According to SOGGA11, ZnHgSe2 [Cm] (+2% uniaxial strain along [001]) has a lowest zone-centre optic mode frequency (negative when imaginary) of 25.56 cm^-1.
At the GGA-PBEsol level, MgNb₂B₆ [P6/mmm] shows a N(E) within ~0.2 eV of EF of 0.160 states/eV per atom, a VRH shear modulus G of 236.9 GPa, a VRH-averaged elastic modulus E of 542.2 GPa, an elastic constant C11 of 610.4 GPa, an elastic constant C12 of 78.95 GPa and an elastic constant C13 of 113.9 GPa.
At the LDA level, Au₃Zn [Cmmm] shows a N(E) within ~0.2 eV of EF of 0.289 states/eV per atom and an avg. Fermi velocity vF of 9.706 10⁵ m/s.
At the r²SCAN level, cubic manganese hexafluorozirconate [Fm3̄m] shows a volume per atom of 17.4 Å3/atom.
At the PET-MAD-S 1.6 (machine-learned potential) level, Hg₃Cd₃SeTe₅ [P3m1] shows a heat of formation of -0.40 eV/atom.
At the GGA-PBEsol level, CoNiCu [P4mm] (remark: without LO-TO splitting) shows a top zone-centre optical mode of 296 cm^-1.
According to r2SCAN+rVV10, 3R-MoTe2 [R3m] (-1.5% biaxial strain in the (0001) plane) has a lattice strain perpendicular to the (0001) planes of 1.099 %.
In experiments on unstrained LiNbO3 (R3c), the volume is 10.55 Å³/atom (diffraction). According to PET-OMat-S+D3(BJ) (machine-learned potential), ferroelectric lithium niobate [R3c] (ε_biax = -1% in the (0001) plane) has a volume per atom of 10.6 Å3/atom.
At the PBEsol+D3(BJ) level, Ga3AlP2Bi2 [P3m1] shows a N(E) within ~0.2 eV of EF of 0.130 states/eV per atom.
According to r²SCAN, Na₂LiInBrCl₅ [P1] has a heat of formation of -1.77 eV/atom.
At the SCAN+rVV10 level, Hf₃Se₄Te₂ [P3̄m1] shows a volume per atom of 26.8 Å3/atom.
At the GGA-PBEsol level, SrRu₂GaAs [I4mm] (remark: doubtful: it relaxed to a cell whose proportions differ from the given one's by over 8%) shows a volume per atom of 18.8 Å3/atom.